Calculated properties

At the LAK level, monoclinic Na2In2GeSe6 (#9) shows a unit-cell edge length a of 12.960 Å, a b-axis length of 8.215 Å, a cell parameter along the c axis of 13.132 Å and a beta of 109.14 deg.
According to vdW-DF2, FeCr2O4 (Fd-3m) has a formation energy of -2.06 eV per atom. In the lab, FeCr2O4 (Fd-3m) shows a formation enthalpy of -341.9 kcal/mol (298 K).
According to revTPSS, scacchite (MnCl2) has a formation energy of -1.14 eV per atom. When it is measured, the formation enthalpy is -481.3 kJ/mol (298 K).
At the r2SCANh level, PrPt2 (Fd-3m) shows a unit-cell edge length a of 7.773 Å. Measurements on it find a = 7.711 Å (MgCu2 type).
At the HSE06 level, tetragonal Li2B4O7 (#110) shows a calculated smallest valence-to-conduction band separation at the same k-point of 7.56 eV. As measured, it has an optical gap of 7.3 eV (absorption edge).
At the r2SCAN+rVV10 level, eulytite (Bi4Si3O12) shows an ε(0) of 15.8. In experiments on it, the static permittivity is 13.7 (eulytite, single crystal, 298 K).
At the B3LYP level, orthorhombic IrSe2 (#62) shows a formation energy of -0.43 eV per atom.
At the r2SCAN+U level, Tl-2212 (Tl2Ba2CaCu2O8) shows a calculated smallest valence-to-conduction band separation at the same k-point of 0.58 eV.
According to HSE06, L12 Pd3Sn (#221) has a unit-cell edge length a of 3.997 Å. As measured, it has a = 3.976 Å (single crystal, powder X-ray diffraction).
At the vdW-DF-cx level, Heusler Co2MnSi (Fm-3m) shows a local spin moment on Co of 1.07 μB and a local spin moment on Mn of 2.87 μB. When Co2MnSi (Fm-3m) is measured, the ordered moment is 0.75 μB (Heusler, for Co) and the ordered moment is 3.57 μB (Heusler, for Mn).
At the LDA level, monoclinic Cs2SnP2Se6 (#14) shows a calculated energy band gap of 1.74 eV. Measurements on it find a band gap of 2.06 eV (monoclinic).
According to revPBE, pseudo-hollandite TlCr5Se8 (remark: in its own antiferromagnetic order) has a net magnetization of 0.00 Bohr magnetons per atom.
At the r2SCAN+rVV10 level, RhGa3 (P42/mnm) shows a cell volume per atom of 17.1 Å³/atom. Measurements on RhGa3 (Cmc21) find a volume of 15.56 Å³/atom (diffraction).
At the r2SCAN+D3 level, orthorhombic Pd2Ga (#62) shows a unit-cell edge length a of 5.487 Å, a b-axis length of 4.041 Å and a cell parameter along the c axis of 7.757 Å. As measured, Pd2Ga (Pnma) has a = 5.483, b = 4.056, c = 7.786 Å (295 K, diffraction, on the paper's own axes).
At the BEEF-vdW level, ThSi2-type BaGe2 (#141) shows a calculated energy band gap of 0.00 eV. Experimentally, BaGe2 (orthorhombic, Pnma) has a band gap of 1.0 eV.
According to HSEsol, delafossite LaCuO2 (#166) has a calculated smallest valence-to-conduction band separation at the same k-point of 3.92 eV.